Relaxed structures from a DFT study of interstitial Ni in GeO2 (P42/mnm)

They can include metastable forms and reference structures, such as a clean host or a free molecule. Learned potentials proposed many of the starting structures, and made any amorphous part.

A periodic cell (Ge32NiO64), relaxed in DD-RSH-CAM with forces of up to 0.11 eV/Å left:
97
Lattice="0 8.8233 -5.7402 8.8233 0 -5.7402 -8.8233 0 -5.7402" pbc="T T T"
O 0.892 7.679 -15.454
O -1.385 7.457 -14.331
Ge -0.008 8.8 -14.322
O 0.854 3.583 -12.924
O -0.858 5.265 -12.916
Ge -2.203 6.616 -12.902
Ge 2.231 6.605 -12.902
O -3.554 7.972 -12.917
O 0.86 7.966 -12.882
O 5.273 7.974 -12.92
Ge 8.489 8.81 -11.556
O 1.471 1.687 -11.529
O -1.341 3.034 -11.482
Ge -0.006 4.42 -11.493
O -3.059 5.766 -11.481
O 1.376 5.759 -11.478
O -5.761 7.436 -11.475
O 7.383 7.423 -11.493
O -1.359 7.472 -11.483
O 3.078 7.464 -11.477
Ge 0.008 8.817 -11.487
Ge 4.41 8.82 -11.486
Ge 2.254 2.424 -10.053
O -3.545 3.559 -10.057
O -0.859 5.266 -10.055
Ge -2.197 6.621 -10.059
O -3.558 7.978 -10.055
O 0.868 7.966 -10.086
O -0.998 0.813 -9.957
Ge -2.223 2.209 -10.026
O 0.857 3.623 -10.038
O 5.302 3.588 -10.025
O -5.234 5.227 -10.049
O 3.593 5.289 -10.034
Ge -6.585 6.471 -9.985
Ge 2.224 6.612 -10.045
Ge 6.595 6.596 -10.016
O 5.267 7.974 -10.042
Ge 0.046 8.808 -8.658
O -3.102 1.387 -8.584
O 1.353 1.404 -8.63
O 5.729 1.372 -8.632
O -5.723 3.079 -8.639
O -1.348 3.069 -8.608
O 3.088 3.092 -8.597
Ge -8.816 4.402 -8.604
Ge -4.37 4.407 -8.602
Ge -0.008 4.434 -8.605
Ge 4.428 4.445 -8.606
O 1.388 5.724 -8.631
O -3.058 5.755 -8.634
O 5.764 5.764 -8.591
O -5.698 7.407 -8.589
O -1.383 7.461 -8.634
O 3.079 7.464 -8.619
Ge -4.418 8.807 -8.613
O -7.379 5.626 -8.544
O 0.815 7.872 -7.35
O -0.853 0.847 -7.166
O 3.554 0.844 -7.186
O -5.254 0.856 -7.171
Ge -2.195 2.213 -7.176
Ge 2.19 2.196 -7.183
Ge 6.588 2.227 -7.189
Ge -6.532 2.303 -7.217
O -3.508 3.579 -7.181
O 0.848 3.568 -7.178
O 5.271 3.569 -7.176
O -5.202 5.28 -7.177
O -0.856 5.273 -7.175
O 3.568 5.267 -7.17
Ge -2.236 6.592 -7.213
Ge 2.176 6.628 -7.192
Ge -4.366 0 -5.755
O 5.766 1.35 -5.752
O 3.06 3.049 -5.753
Ge 4.417 4.401 -5.753
O -3.052 1.365 -5.734
O 1.354 1.359 -5.747
O -1.344 3.057 -5.736
O -5.642 3.174 -5.745
Ge 0.004 4.41 -5.738
Ge -4.352 4.451 -5.736
O 1.359 5.744 -5.735
O -3.047 5.758 -5.736
Ni -7.23 0.099 -5.044
O -5.319 0.817 -4.331
O -0.839 0.847 -4.313
O 3.564 0.854 -4.316
Ge -2.201 2.213 -4.302
Ge 2.203 2.198 -4.322
O 0.855 3.557 -4.311
O -0.846 5.267 -4.294
Ge 4.407 0.004 -2.871
O 1.38 1.382 -2.878
O -1.352 3.056 -2.869
O -0.927 0.848 -1.524
